r2SCAN+rVV10 gives a Zn dopant on a Mg site (Zn$_{\mathrm{Mg}}$) in ordered MgIn$_{4.5}$Ga$_{0.5}$ (space group P4/mmm, No. 123) (1/4 substitution) an electronic density of states near the Fermi level (within about 0.4 eV) of 0.379 states/eV per atom. DFT-r2SCAN gives the ZnCd$_{3}$Se$_{3}$Te (010) surface (space group Cm, No. 8) (d$_{slab}$ = 10.7 Å) a surface energy σ of 0.27 J/m^2. DFT-PBEsol gives RhIrV$_{6}$ (space group Pm-3, No. 200) a volume per atom of 13.2 Å³ per atom. M08-HX gives Cu2HgSiTe3S (space group Cm) a computed energy gap of 3.31 eV. HSEsol gives Ga substituting for Ge (site 2 of 3) in Ca2Cu3AlGe4 (space group P-4m2) (25% Ga) an electronic density of states near the Fermi level (within about 0.4 eV) of 0.234 states/eV per atom. Experiment gives AgGdGe (P-62m) a volume of 20.92 Å³/atom (diffraction). SevenNet-0 (machine-learned potential) predicts that AgGdGe (space group P-62m, No. 189) has a volume per atom of 21.5 Å³ per atom. DFT-r2SCAN gives Rh substituting for Cu in Cu (space group Fm-3m) (1 in 27) (remark: doubtful) an electronic density of states near the Fermi level (within about 0.4 eV) of 0.279 states/eV per atom. DFT-HSE06 predicts that AlCr$_{3}$Zn$_{2}$Se$_{8}$ (space group R-3m, No. 166) has a computed energy gap of 1.39 eV. DFT-PBEsol gives a Si dopant on a Sb site (Si$_{\mathrm{Sb}}$) (next to 3 Al, 1 In and 2 Sb) in AlIn$_{2}$Sb$_{3}$ (space group P1, No. 1) (1/18 substitution) a substitution energy of 0.61 eV. HSEsol predicts that the Sn$_{5}$PbTe$_{6}$ (010) surface (space group C2/m, No. 12) (d$_{slab}$ = 13.4 Å) has a CBM depth below vacuum of 4.04 eV. DFT (LDA) gives a Tl dopant on an Al site (Tl$_{\mathrm{Al}}$) in AlNi$_{4}$U (space group F-43m, No. 216) (1/4 substitution) an electronic density of states near the Fermi level (within about 0.4 eV) of 1.641 states/eV per atom. DFT-HSE06 gives the (110) surface of GdHg (space group Pm-3m) (10.4 Å film) (remark: doubtful: it includes the strain energy of another functional's geometry) a surface energy σ of 0.91 J/m^2. TASK gives Ga3AlPAs3 (space group P3m1) a computed max. energy gap near E$_{F}$ of 1.804 eV and a computed ε(lowest unoccupied) − ε(highest occupied) of 1.804 eV. MACE-MPA-0 (machine-learned potential) predicts that Co$_{2}$Mn$_{3}$Ge$_{3}$ (space group P6$_{3}$/mcm, No. 193) has a G$_{H}$ of 68.79 GPa, a Young's modulus (Voigt–Reuss–Hill average) of 172.3 GPa, a single-crystal elastic constant C11 of 241.4 GPa, a single-crystal elastic constant C12 of 90.42 GPa, a single-crystal elastic constant C13 of 34.40 GPa and a single-crystal elastic constant C33 of 246.8 GPa. AM05 predicts that a neutral missing Ti atom (v$_{\mathrm{Ti}}$) (site 2 of 2) in InTi$_{4}$N$_{2}$S (space group P-6m2, No. 187) (32 atoms per supercell) has an electronic density of states near the Fermi level (within about 0.4 eV) of 0.485 states/eV per atom. BEEF-vdW predicts that Pd$_{3}$Ni$_{5}$B$_{4}$ (space group Cm, No. 8) has an E$_{form}$ of -0.13 eV/atom. DFT-PBEsol predicts that SnNi$_{2}$O$_{4}$ (space group Fd-3m, No. 227) has a largest on-site spin moment of 1.518 μB, a ν (Hill average) of 0.382, a v$_{L}$ (polycrystal) of 6.186 km/s, a transverse acoustic velocity v$_{T}$ in polycrystalline form of 2.701 km/s and a Debye temperature from elastic constants of 408.9 K. PET-OMAD-S (machine-learned potential) gives the Cd$_{4}$NaAs$_{3}$ (11-20) surface (space group R-3m, No. 166) (d$_{slab}$ = 8.9 Å) a surface energy σ of 0.50 J/m^2. DFT-PBEsol gives AlFeCrHf (space group F-43m, No. 216) a lowest q = 0 optical phonon frequency ν$_{opt}$ (minus sign if imaginary) of 213.9 cm^-1. DFT (LDA) predicts that the ordered Mg$_{0.5}$Zn$_{0.5}$O (100) surface (space group Pmma, No. 51) (d$_{slab}$ = 6.4 Å) (remark: doubtful: it includes the strain energy of another functional's geometry) has a surface energy σ of 1.08 J/m^2. DFT-PBEsol gives a Hg dopant on an Au site (Hg$_{\mathrm{Au}}$) in CuAuCa$_{2}$P$_{2}$ (space group P-6m2, No. 187) (1/4 substitution) a lattice constant a of 4.121 Å, a c of 7.934 Å, an average distance from the dopant site to its 3 nearest neighbors of 2.436 Å and a ΔV$_{atom}$/V$_{atom}$ of 1.391 %. DFT-HSE06 gives a F dopant on an O site (F$_{\mathrm{O}}$) (site 2 of 4) in MnCaGe$_{2}$O$_{7}$ (space group C2, No. 5) (1/21 substitution) (remark: doubtful: the result may have an error that comes from the set-up or the analysis) an average distance from the dopant site to its 2 nearest neighbors of 2.016 Å. DFT-r2SCAN gives In$_{4}$AlGaP$_{2}$Bi$_{4}$ (space group C222, No. 21) a mixing energy relative to In$_{2}$GaPBi$_{2}$ and In$_{2}$AlPBi$_{2}$ in the I-4m2 structure of 0.812 meV atom⁻¹. SevenNet-l3i5 (machine-learned potential) gives a Hg dopant on a Ga site (Hg$_{\mathrm{Ga}}$) in GaPtSr (space group P6$_{3}$/mmc, No. 194) (1/8 substitution) a substitution energy of 0.85 eV. r2SCAN+SOC gives Al$_{3}$Au$_{2}$IrZrHf$_{2}$ (space group Amm2, No. 38) a computed energy gap of 0.00 eV. vdW-DF-cx predicts that a Hf dopant on a Zr site (Hf$_{\mathrm{Zr}}$) (next to 6 Cu and 6 P) in Cu$_{2}$Fe$_{2}$Zr$_{3}$P$_{4}$ (space group P-3m1, No. 164) (1/9 substitution) (remark: doubtful: it includes the strain energy of another functional's geometry) has a substitution energy of 0.42 eV. MACE-MPA-0 (machine-learned potential) gives the Sn$_{3}$Co$_{2}$Y$_{3}$ (010) surface (space group C2/m, No. 12) (d$_{slab}$ = 10.8 Å) a surface energy σ of 1.37 J/m^2. r2SCAN+SOC gives the Al$_{6}$Ga$_{2}$Fe (10-10) surface (space group P-62m, No. 189) (d$_{slab}$ = 12.1 Å) a surface energy σ of 0.88 J/m^2. DFT-PBEsol predicts that a neutral Si-on-Ge antisite (Si$_{\mathrm{Ge}}$) (next to 1 C) in Ge$_{3}$Si$_{2}$C (space group P3m1, No. 156) (relative to the pure elements, supercell of 54 atoms) has an E$_{f}$ of -0.45 eV. PET-OMat-S (machine-learned potential) predicts that orthorhombic WP has an E$_{form}$ of -0.36 eV/atom. DFT-r2SCAN predicts that La$_{2}$MgN$_{2}$ (space group I4/mmm, No. 139) has a volume per atom of 19.5 Å³ per atom. DFT-r2SCAN predicts that an Al dopant on a Ni site (Al$_{\mathrm{Ni}}$) in Cu$_{2}$NiCo (space group P-6m2, No. 187) (1/9 substitution) has an electronic density of states near the Fermi level (within about 0.4 eV) of 0.682 states/eV per atom, a spin polarization P close to the Fermi level of -38.35 %, a total spin magnetic moment of the cell of 18.46 μB and a largest on-site spin moment of 1.985 μB.